Simulation summary

According to rVV10, ScNbGe$_2$F$_6$ (#38) (using the ScNbSn$_2$F$_6$ cell parameters) (remark: doubtful) has a density of states within about 0.2 eV of the Fermi level of 0.380 states/eV per atom.
According to r2SCAN+D3(BJ), wurtzite indium arsenide (remark: without LO-TO splitting) has a top optical phonon of 216 cm-1. Experimentally, InAs (P63mc) has a highest zone-centre phonon of 217.2 cm⁻¹ (nanostructure, 78 K, Raman scattering).
According to GGA-PBE, Nb4MnS8 (P63/mmc) (remark: not the ground state) has a density of states within about 0.4 eV of the Fermi level of 0.388 states/eV per atom, a spin polarisation near the Fermi level of 26.26 % and a largest spin moment on one atom of 3.169 μB. In the lab, Mn0.25NbS2 (alloy) shows an ordered moment of 3.4 μB (for Mn, 4.2 K).
According to r2SCAN meta-GGA, AlWCN (#156) has a density of states within about 0.2 eV of the Fermi level of 0.231 states/eV per atom and a mean Fermi velocity of 4.118 10⁵ m/s.
According to DFT-LDA, BiAsSTe$_2$ (#160) has an energy of formation of -0.18 eV/atom.
At the r2SCAN meta-GGA level, Al$_4$HfTiO$_{10}$ (#38) ((001) in-plane biaxial strain of +2.4%, no out-of-plane cell relaxation) shows a calculated smallest direct gap of 3.667 eV.
According to GGA-PBEsol, GeSi$_2$ (#156) has a volume of 21.0 Å³/atom.
According to SCAN, HfMoN$_2$ (#164) (ε_[1-100] = +2.25%, uniaxial) has a density of states within about 0.2 eV of the Fermi level of 0.336 states/eV per atom.
At the GGA-PBE level, WRe (Cmmm) (+1% biaxial strain in the (100) plane) shows a density of states within about 0.2 eV of the Fermi level of 0.859 states/eV per atom, a mean Fermi velocity of 6.654 10⁵ m/s, an energy relative to the unstrained cell of 4.426 meV/atom and a mean in-plane stress, positive in tension of 4.245 GPa.
According to SCAN, In$_5$GaP$_6$ (#156) (ε_[0001] = +1.5%, uniaxial) has a hole mass (harmonic mean over directions) of 0.170 m_e.
According to GGA-PBEsol, Sb$_8$Se$_3$Te (#156) ((0001) in-plane biaxial strain of -3.6%, no out-of-plane cell relaxation) (remark: doubtful) has a density of states within about 0.4 eV of the Fermi level of 0.399 states/eV per atom.
At the GGA-PBEsol level, TlGaBi2 (P4/mmm) (+1% biaxial strain in the (001) plane) shows a lattice constant a of 4.759 Å, a lattice constant c of 4.913 Å, a density of 10.33 g/cm³, a mean distance to the nearest neighbour of 3.365 Å, a shortest distance from Tl to its first shell of neighbours of 3.365 Å and a longest distance from Tl to its first shell of neighbours of 3.420 Å.
At the LDA+SOC level, yttrium dicarbide (YC$_2$) (#191) shows a density of states within about 0.2 eV of the Fermi level of 0.396 states/eV per atom and a mean Fermi velocity of 6.579 10⁵ m/s.
At the GGA-PBEsol level, Bi$_2$RuAlO$_6$ (#123) shows a calculated band gap of 0.00 eV.
At the DFT-LDA level, Al$_5$BP$_6$ (#8) shows a hole mass (harmonic mean over directions) of 0.352 m_e.
According to GGA-PBEsol, Pb2ZrTiO6 (I4mm) has a calculated band gap of 2.16 eV.